According to r2SCAN+rVV10, m-lithium zirconate has a cohesive energy per atom of 5.96 eV/atom.

According to rev-vdW-DF2, Ba2BiInSe5 (space group Cmc21) has a V/N of 30.4 A^3/atom. As measured, it has a volume of 30.29 Å³/atom (293 K, diffraction).

At the rev-vdW-DF2 level, gillespite I (BaFeO10Si4) shows a m_spin(Fe) of 3.32 Bohr magnetons.

According to revPBE+D3, B21W5 (space group P63/m) has an a-axis length of 8.911 Å and a c-axis lattice parameter of 6.290 Å.

At the PET-MAD, harmonic, on a structure that the potential relaxed and DFT didn't level, HgTe (space group F-43m) shows a zone-center transverse-optic mode frequency ωTO of 97.9 cm-1. In the lab, HgTe (F-43m) shows a zone-centre TO phonon of 119 cm⁻¹ (zincblende, 77 K).

At the DFT-PBE level, alpha-copper(I) azide shows a V/N of 19.7 A^3/atom.

According to AM05, Na2SO3 (space group P-3) has a V/N of 13.6 A^3/atom. As measured, it has a volume of 13.10 Å³/atom (diffraction).

According to vdW-DF-cx, scheelite SrWO4 (space group I41/a) has a V/N of 14.5 A^3/atom.